Crystal & Space group & System & experimental value & Theory & Remark & Result \\
\hline
CsCrP$_2$Se$_7$ & C2, no. 5 & under an applied pressure of 1 GPa & - & GGA-PBE & - & longest distance from P to its first shell of neighbours 2.321 Å; change in volume -8.151 % \\
strontium zirconium trioxide & Pm$\bar{3}$m, no. 221 & same cell size and shape as BaZrO$_3$ & - & GW (G0W0 from PBE) & - & calculated band gap 4.68 eV \\
CoCu$_2$ & C2/m, no. 12 & - & - & GGA-PBE & - & density 8.807 g/cm³; mean distance to the nearest neighbour 2.462 Å; lattice constant a 8.198 Å; lattice constant b 3.571 Å; lattice constant c 5.114 Å; β of the conventional cell 110.4 ° \\
WSSe & - & 2D sheet & - & GGA-PBEsol & doubtful & electron affinity 4.00 eV \\
Mo$_2$CoNi & P4/mmm, no. 123 & - & - & GGA-PBEsol & doubtful & energy of formation 0.19 eV/atom \\
RhCoAl$_2$ & P4/mmm, no. 123 & - & - & GGA-PBE & - & lowest optical phonon at the zone centre (negative if imaginary) 162.3 cm⁻¹ \\
rutile-type tungsten(IV) oxide & - & - & WO2 (P21/c): volume = 11.09 Å³/atom (diffraction) & GGA-PBEsol & - & volume 11.0 Å³/atom \\
Ba4CaZr5O15 & Cmmm & -2% uniaxial strain along [001] & - & GGA-PBE & - & calculated band gap 3.12 eV \\